C10H10O4 (P21/c): calculated and measured properties

### Volume
| source | value | notes |
|---|---|---|
| r²SCAN+rVV10 | 9.34 Å³/atom | calculated |
| expt. | 10.31 Å³/atom | 293 K, diffraction |
| expt. | 9.22 Å³/atom | 100 K, diffraction |